| Compound | Space group | Case | Method | Remark | Result | observed |
|---|---|---|---|---|---|---|
| Mg₃In₂Si₃O₁₂ | Pnma | - | r²SCAN | - | compression modulus 116 GPa | - |
| La2PS | R-3m | (10-14) surface | r²SCAN | - | γ_surf 0.69 J m-2 | - |
| Ga₂GeTe₂ | P3̄m1 | - | r2SCAN+rVV10 | - | V/N 28.8 Å³ per atom | - |
| Ho2Ge2O7 | P41212 | - | r²SCAN | - | ΔHf -2.88 eV per atom | - |
| Ba₃Bi₂O₈ | R3̄m | - | r²SCAN | - | net spin moment 0.00 μ_B/atom | - |
| Ta₃In₂C₂ | P6₃/mmc | - | r²SCAN | - | ΔHf -0.48 eV per atom | - |
| CdGa₂O₄ spinel | - | point defect Hᵢ | r2SCAN, against HSE06's band edges | - | defect formation energy of the +1 hydrogen interstitial at the valence band edge with respect to gaseous H₂ -1.41 eV | - |
| Bi₃HfTiTa₁₁O₃₆ | P1 | - | r2SCANh | - | net spin moment 0.00 μ_B/atom | - |
| Bi₂Mg₁₀Te₇ | Imm2 | point defect V_Te⁰, Te-rich | r2SCAN+rVV10 | - | defect formation enthalpy ΔHf 3.87 eV | - |
| SnV9O25 | P-1 | - | r2SCAN+U | the magnetic order is undecided | net spin moment 0.03 μ_B/atom | - |
| Ac₂CuGa₃(0001) slab | P6/mmm | - | r²SCAN | - | γ_surf 1.19 J m-2 | - |
| V₃Re₄Al(314) slab | I4/mmm | - | r²SCAN | - | workfunction 4.43 eV | - |
| Sr₃Cl₂F₄(001) slab | I4/mmm | - | r2SCAN+rVV10 | - | γ_surf 0.33 J m-2 | - |
| Si₂P₂H₇ | P1̄ | point defect V_Si⁰, Si-rich | r²SCAN | - | defect formation enthalpy ΔHf 0.06 eV | - |
| Ca2Gd4Al7Si3O23N | C2 | - | r²SCAN | the magnetic order is undecided | net spin moment 0.00 μ_B/atom | - |
| mullite-type Bi₂Fe₄O₉(001) slab | - | - | r²SCAN | - | γ_surf 0.96 J m-2 | - |
| Ba₆MnNb₄O₁₈ | R3̄m | - | HSE06 | - | calculated direct gap Eg^dir 3.25 eV | - |
| HfTi₂Tl₂C₂ | R3̄m | - | r²SCAN | - | V/N 16.2 Å³ per atom | - |
| ThCr2Si2-type NdCo₂Si₂(116) slab | - | no spin | r²SCAN | - | γ_surf 1.83 J m-2 | - |
| CuGeO₃ | P4₂/nmc | - | r2SCAN+U+rVV10 | - | calculated E_gap 2.50 eV | CuGeO3 (Pmma): optical gap = 3.5 eV (roughly, at an unstated temperature, from the absorption edge) |
| KMn₅Ge₃ | P4/mmm | - | r²SCAN | - | crystal density 5.34 g/cm³; energy relative to competing phases 69 meV atom⁻¹; E_coh per atom 3.31 eV per atom; density of states at the Fermi level 0.34 per eV per atom | - |
| Na₅Ir₈B₈ | I4/mmm | - | r2SCAN+rVV10 | - | crystal density 8.33 g/cm³; E_coh per atom 5.80 eV per atom; density of states at the Fermi level 0.285 per eV per atom | - |
| Zr₆Pb₃C₄(0001) slab | P6̄m2 | - | r²SCAN | - | workfunction 4.87 eV | - |
| GaAs | - | - | the study of doping limits (r2SCAN, against HSE06's band edges) | - | n-type doping limit below the conduction band minimum -0.34 eV; Fermi-level limit for hole doping, measured upward from the top of the valence band -0.92 eV | - |